[DFT (PBEsol)] tetragonal Pt2Mo5Ti [No. 115]: bulk elastic modulus = 267 GPa
[DFT (PBEsol)] tetragonal B2AsSb [No. 115]: bulk elastic modulus = 120 GPa
[DFT (PBEsol)] perovskite KZnF3 [Pm-3m], at 12 GPa: bulk elastic modulus = 134 GPa [observed: KZnF3 (cubic perovskite, Pm-3m) at ambient pressure: bulk modulus = 79.97 GPa (295 K, adiabatic, from single-crystal elastic constants, ultrasonic pulse)]
[DFT-LDA] L12 Pd3La: bulk elastic modulus = 144 GPa
[DFT (PBEsol)] RuNiGe2 [P4/mmm]: bulk elastic modulus = 193 GPa
[DFT (PBEsol)] rock-salt YSe: bulk elastic modulus = 88 GPa [observed: bulk modulus = 82 GPa]
[DFT (PBE)] tetragonal Al2NiRh [No. 123]: bulk elastic modulus = 175 GPa
[DFT (PBEsol)] trigonal ScIn2N3 [No. 164]: bulk elastic modulus = 190 GPa
[DFT (PBE)] ScAlGaN3 [P3m1]: bulk elastic modulus = 223 GPa
[DFT (PBEsol)] alpha-GeTe, (0001) biaxial strain, ε = +1.6%: bulk elastic modulus = 41 GPa [observed: unstrained GeTe (R3m): bulk modulus = 49.9 GPa]
[PET-MAD-S 1.6 (machine-learned potential)] face-centered cubic Zr: bulk elastic modulus = 73 GPa [observed: Zr (P63/mmc): bulk modulus = 94.9 GPa (298 K)]
[DFT (PBEsol)] InN: bulk elastic modulus = 136 GPa [observed: bulk modulus = 125.5 GPa (powder, x-ray diffraction in a diamond-anvil cell)]
[PET-OMAD-S (machine-learned potential)] hexagonal MoP: bulk elastic modulus = 218 GPa [observed: bulk modulus = 213 GPa (WC-type hexagonal, powder, 300 K, high-pressure synchrotron XRD)]
[DFT (PBEsol)] tetragonal TaZr2C3 [No. 139]: bulk elastic modulus = 269 GPa
[PET-OMAD-S (machine-learned potential)] Al3PAs2 [I-4m2]: bulk elastic modulus = 72 GPa
[DFT (PBEsol)] rhombohedral Ca2N [No. 166]: bulk elastic modulus = 36 GPa [observed: bulk modulus = 45 GPa (synchrotron powder XRD in a diamond-anvil cell at room temperature)]
[DFT (PBEsol)] tetragonal TaTiGe2 [No. 123]: bulk elastic modulus = 143 GPa
[DFT (PBEsol)] Cr3W [Fm-3m]: bulk elastic modulus = 288 GPa
[DFT (PBEsol)] Mg3Sb2 [P-3m1], at 1 GPa: bulk elastic modulus = 50 GPa [observed: Mg3Sb2 (trigonal CaAl2Si2-type, P-3m1) at ambient pressure: bulk modulus = 38 GPa (300 K, equation of state fit to powder XRD)]
[PET-OMAD-S (machine-learned potential)] tetragonal SnGe4Si [No. 119]: bulk elastic modulus = 61 GPa
[PET-OMAD-S (machine-learned potential)] orthorhombic PtSi: bulk elastic modulus = 188 GPa
[DFT (PBEsol)] cubic SnPdMgLi [No. 216]: bulk elastic modulus = 84 GPa
[DFT (PBEsol)] layered LiRhO2 [R-3m], -1% biaxial strain in the (0001) plane: bulk elastic modulus = 137 GPa
[DFT (PBEsol)] trigonal PdRb2C2 [No. 164]: bulk elastic modulus = 35 GPa